According to LDA, tetragonal Pb2HfTiO6 (P4/mmm, No. 123) has a calculated lowest direct bandgap of 1.571 eV.
At the rev-vdW-DF2 level, tetragonal Mn4SeTe3 (P4mm, No. 99) (under biaxial strain of +0.5% in the (001) plane) shows a calculated lowest direct bandgap of 0.604 eV.
At the PBE+SOC level, rhombohedral Zn2SnSiO6 (R3, No. 146) (under biaxial strain of +2.4% in the (0001) plane) shows a calculated lowest direct bandgap of 2.221 eV.
At the GW (G0W0@PBE) level, rocksalt lithium chloride (Fm-3m, No. 225) shows a calculated lowest direct bandgap of 9.115 eV. Experiment gives LiCl (Fm-3m) a band gap of 9.5 eV (rock-salt, approximate).
At the GLLB-SC level, trigonal GeBi3SbTe7 (P3m1, No. 156) (under biaxial strain of +1.2% in the (0001) plane) shows a calculated lowest direct bandgap of 0.795 eV.
At the PBE0 level, cubic sodium chloride (Fm-3m, No. 225) (using the NaBr cell parameters) shows a calculated lowest direct bandgap of 6.627 eV. In experiments on unstrained NaCl (cubic, Fm-3m), the band gap is 8.8 eV.
According to HSE06@PBE, a 2D sheet of tungsten ditelluride has a calculated lowest direct bandgap of 1.470 eV.
At the HSE03 level, orthorhombic zinc silicon nitride shows a calculated lowest direct bandgap of 4.929 eV.
At the r²SCAN level, M'-YTaO4 (P2/c) shows a calculated lowest direct bandgap of 4.902 eV. In experiments on YTaO4 (C2/c), the optical gap is 5.0 eV (single crystal, absorption edge from Tauc plots of polarized transmittance).
At the GGA-PBE level, monoclinic LaLi2AlO4 (C2/m, No. 12) (external pressure of 10 GPa) shows a calculated lowest direct bandgap of 2.564 eV.
According to GGA-PBE, Sn2ScTaO6 (P4/mmm) has a calculated lowest direct bandgap of 1.650 eV.
According to GGA-PBEsol, trigonal Cd2SeTe (P3m1, No. 156) (using the Hg2SeTe cell parameters) (remark: doubtful: the gap is so narrow that the bands may be crossed or inverted) has a calculated lowest direct bandgap of 0.090 eV.